Formula & Symmetry & Case & Theory & V/N [Å³/atom] & experimental value \\
\hline
gamma′-AlNi₃ & Pm3̄m & - & GGA-PBE & 11.3 & - \\
WC-type NbN & - & +2% strain applied along the [0001] axis & WC & 10.9 & unstrained NbN (P-6m2): volume 10.44 Å³/atom (diffraction) \\
rutile VO2 & P42/mnm & +3% uniaxial strain along [100] & GGA-PBEsol & 9.7 & unstrained VO2 (P42/mnm): volume 9.77 Å³/atom (diffraction) \\
ordered Hf₀.₂₅Ti₀.₇₅Si & Pm & - & MACE-MPA-0 (machine-learned potential) & 15.4 & - \\
BaPbTiSnO₆ & Aem2 & - & GGA-PBE & 15.2 & - \\
Li₂ZrTeO₆ & R3 & - & GGA-PBE & 11.0 & volume 10.69 Å³/atom (diffraction) \\
hafnium zirconium niobium nitride (HfZrNb₂N₄) & P2/m & - & GGA-PBE & 11.3 & - \\
IrPtGe2 & Pmc21 & -3.6% biaxial strain in the (010) plane & GGA-PBE & 15.8 & - \\